First-principles data

With r2SCAN + spin-orbit coupling, we obtain for holes in the valence band of Au2 K2 P2 Se6 in C2/m, #12 (remark: The undoped crystal's own electrons and holes change the coefficient by 10 μV/K or more up to 10¹⁸ per cm³ at 900 K, and the second set's often at heavier doping and lower temperature too. Those values hang on the gap, and on giving electrons and holes the same relaxation time. r2SCAN usually makes a gap too narrow. HSE06 gives these bands a gap of 1.74 eV) a Seebeck coefficient at 600 K (doping 1e+18 per cm³) of 660 μV/K, a Seebeck coefficient at 600 K (doping 1e+19 per cm³) of 462 μV/K, a Seebeck coefficient at 600 K (doping 1e+20 per cm³) of 266 μV/K and a Seebeck coefficient at 600 K (doping 1e+21 per cm³) of 84 μV/K.

With r2SCAN+rVV10, we obtain for Ge1 Te1 in Pnma, #62 (remark: without LO-TO splitting) a highest zone-center phonon frequency of 187 cm-1. As measured, Ge1 Te1 (R3m) has a highest zone-centre phonon of 123 cm⁻¹ (Raman).

With r2SCAN + spin-orbit coupling, we obtain for holes in the valence band of Ca1 O1 in Pm-3m, #221 a Seebeck coefficient at 600 K (doping 1e+18 per cm³) of 701 μV/K, a Seebeck coefficient at 600 K (doping 1e+19 per cm³) of 503 μV/K, a Seebeck coefficient at 600 K (doping 1e+20 per cm³) of 308 μV/K and a Seebeck coefficient at 600 K (doping 1e+21 per cm³) of 140 μV/K.

Calculations on Sn3(PO4)F3 in R3 with DFT-r2SCAN (remark: signs depend on the cell's orientation) yield an electrons' part of the Pockels coefficient (r51) of -0.10 pm/V, an electrons' part of the Pockels coefficient (r11) of 0.43 pm/V, an electrons' part of the Pockels coefficient (r33) of 0.19 pm/V, an electrons' part of the Pockels coefficient (r41) of 0.00 pm/V, an electrons' part of the Pockels coefficient (r13) of -0.10 pm/V and an electrons' part of the Pockels coefficient (r22) of -0.21 pm/V.

Calculations on hexagonal Gd2O2S in P-3m1 with DFT-r2SCAN yield a mean on site force constant (Gd) of 207 N/m, a mean on site force constant (O) of 156 N/m and a mean on site force constant (S) of 110 N/m.

With DFT-r2SCAN, we obtain for Cu4 Mo5 O17 in P-1, #2 a volume of 12.0 Å³/atom. In experiments on it, the volume is 12.15 Å³/atom (diffraction).

Calculations on monoclinic Sr2CdWO6 (at 300 K) with DFT-r2SCAN yield a frequency below which heat is carried (50%) of 57 cm-1 and a frequency below which heat is carried (90%) of 159 cm-1.

With DFT-r2SCAN, we obtain for CrB-type HfAl a rms displacement along one axis at 0 K (Hf) of 0.031 Å and a rms displacement along one axis at 0 K (Al) of 0.049 Å.

Calculations on Ga1 Ni2 O6 Sb1 in R3, #146 with r2SCAN+U yield a vibrational free energy (50 K) of 70 meV/atom, a vibrational free energy (100 K) of 69 meV/atom, a vibrational free energy (200 K) of 62 meV/atom, a vibrational free energy (298 K) of 49 meV/atom, a vibrational free energy (600 K) of -29 meV/atom and a vibrational free energy (1000 K) of -187 meV/atom.

Calculations on rock salt InN with DFT-r2SCAN yield a calculated band gap of 0.43 eV. As measured, InN (phase not stated) has a band gap of 0.7 eV (approximate, revised value).

With DFT-r2SCAN, we obtain for H1 K1 N1 O2 P1 in R-3, #148 a volume of 13.0 Å³/atom.

Calculations on In2 Mg1 Te4 in I-4, #82 with r2SCAN + spin-orbit coupling yield a undoped Seebeck coefficient (a, 900 K) of -318 μV/K and a undoped Seebeck coefficient (c, 900 K) of 132 μV/K.

Calculations on O4 P1 Rb1 Zn1 in P2_1, #4 with DFT-r2SCAN (remark: without LO-TO splitting) yield a highest zone-center phonon frequency of 1111 cm-1.

With r2SCAN+rVV10, we obtain for Sr2OSe in P4/nmm (remark: without LO-TO splitting) a highest zone-center phonon frequency of 433 cm-1.

Calculations on free carriers (electrons) in Li3OBr antiperovskite with HSE06 + spin-orbit coupling yield a highest power factor over relaxation time (300 K) of 11 ×10¹⁰ W/(m K² s), a highest power factor over relaxation time (600 K) of 33 ×10¹⁰ W/(m K² s) and a highest power factor over relaxation time (900 K) of 65 ×10¹⁰ W/(m K² s).

With HSE06 + spin-orbit coupling, we obtain for holes in the valence band of Ag1 In1 Se1 Te1 in Cc, #9 a highest power factor over relaxation time (with a coefficient of at least 100 microvolt per K, 300 K) of 5.2 ×10¹⁰ W/(m K² s) and a highest power factor over relaxation time (with a coefficient of at least 100 microvolt per K, 600 K) of 18 ×10¹⁰ W/(m K² s).